In experiments on bulk Hf2SSe3 (alloy, P-3m1), the band gap is 1.35 eV (300 K, optical absorption edge). At the PBE0@PBE level, a 2D slab of monoclinic Hf2SSe3 (#6) (2 ML) shows a computed direct gap Eg,dir of 2.158 eV.
According to HSE06@PBE, the (110) surface plane of orthorhombic GeSiO4 (#20) (5.0 Å thick film) has a computed direct gap Eg,dir of 6.335 eV.
When bulk ZrO2 (monoclinic, P21/c) is measured, the smallest direct gap is 5.3 eV (electron energy loss spectroscopy). At the optB88-vdW level, the (001) surface plane of anatase-type ZrO2 (8.0 Å thick film) shows a computed direct gap Eg,dir of 3.240 eV.
At the HSEsol level, rock-salt BaTe (Fm-3m) shows a computed direct gap Eg,dir of 2.552 eV.